According to DD-RSH-CAM with spin-orbit coupling, beta-Ga2Se3 in Cc has a theoretical bandgap energy of 2.45 eV. Experimentally, it has a band gap of 2.04 eV (β, 77 K, indirect, electroabsorption). At the r2SCAN+rVV10 level, InMgBr3 in Pnma, No. 62 shows a total magnetic moment per atom of 0.00 μ_B/atom. According to r2SCAN, Ti4ZnN2 in P63/mmc has a volume per atom of 12.7 Å3/atom. At the r2SCAN+rVV10 level, a (010)-oriented HfNiTe2 surface in Cmce, No. 64 (no spin) shows a vacuum work function of 4.74 eV. According to r2SCAN, a (101)-oriented CdAg2SiO4 surface in I-4, No. 82 (remark: may be polar) has a surface energy γ of 0.71 J/m2. According to r2SCAN, Sc24MnSe24S23 in P1, No. 1 has an enthalpy of formation of -1.67 eV/atom. At the r2SCAN level, PtAl35N36 in P3m1 shows an enthalpy of formation of -1.52 eV/atom. According to LDA, Hf2C in P-3m1, No. 164 has a crystallographic density Dx of 13.06 g/cm³, a decomposition energy (negative if stable) of 64 meV atom⁻¹ and a density of states at the Fermi energy of 0.55 per eV per atom. At the r2SCAN+rVV10 level, KAuGa3 in I4mm shows a crystallographic density Dx of 6.93 g/cm³, a decomposition energy (negative if stable) of 32 meV atom⁻¹, a cohesive energy Ec of 3.00 eV/atom and a density of states at the Fermi energy of 0.36 per eV per atom. According to r2SCAN, a (111)-oriented BiPd surface in Cmc21, No. 36 has a surface energy γ of 0.57 J/m2. According to r2SCANh, Hg7MgCu16Ge8S32 in Cm, No. 8 has a volume per atom of 19.8 Å3/atom. According to HSE06, NbMg2N3 in C2/c, No. 15 has a theoretical min. direct gap of 2.52 eV. At the r2SCAN+D4 level, Bi2S in P-3m1, No. 164 shows a volume per atom of 30.2 Å3/atom. At the r2SCAN level, Ga3Ru4Mo in I4/mmm, No. 139 shows a crystallographic density Dx of 10.68 g/cm³, a decomposition energy (negative if stable) of -22 meV atom⁻¹, a cohesive energy Ec of 5.25 eV/atom and a density of states at the Fermi energy of 0.27 per eV per atom. At the r2SCAN level, YAgSi in P-62m shows a total magnetic moment per atom of 0.00 μ_B/atom. At the r2SCAN level, an interstitial Mg atom (Mg_i) in Nb5HfC4 in C2/m, No. 12 shows a Mg binding energy (one added atom) of -4.67 eV, an insertion voltage V_ins (one Mg atom added) of -2.33 V, a relaxation volume of one Mg interstitial of 13.1 Å^3 and a ΔM_tot of the cell on adding one Mg atom of 0.00 μB. At the r2SCAN level, Ir2CaBa3O9 in P-3m1, No. 164 shows a modulus of elasticity in shear of 77 GPa and an elastic modulus of 196 GPa. At the r2SCAN level, Ir7GaSr24O48 in P-1, No. 2 shows a B0 of 99 GPa. According to r2SCAN+rVV10, CdMg2Se3 in Cc, No. 9 has a theoretical min. direct gap of 2.44 eV. According to r2SCAN, zinc-blende CdSe in F-43m, No. 216 has a volume per atom of 28.9 Å3/atom. In the lab, CdSe (P63mc) shows a volume of 28.05 Å³/atom (diffraction). According to vdW-DF-cx, In2Bi2Te5 in P-3m1, No. 164 has a volume per atom of 32.0 Å3/atom. At the r2SCAN level, KGd(CO3)2 in Pmc21 (remark: the magnetic order is undecided) shows a total magnetic moment per atom of 0.70 μ_B/atom. At the r2SCAN+rVV10 level, Ho2CF2 in P-3m1, No. 164 shows a crystallographic density Dx of 8.93 g/cm³ and a decomposition energy (negative if stable) of -106 meV atom⁻¹. According to PBEsol, tetragonal Mo5Si3 has a modulus of elasticity in shear of 130 GPa and an elastic modulus of 335 GPa. In experiments on Mo5Si3 (I4/mcm), the shear modulus is 126 GPa (single crystal, average of single-crystal elastic constants) and the Young's modulus is 323 GPa (single crystal, average of single-crystal elastic constants).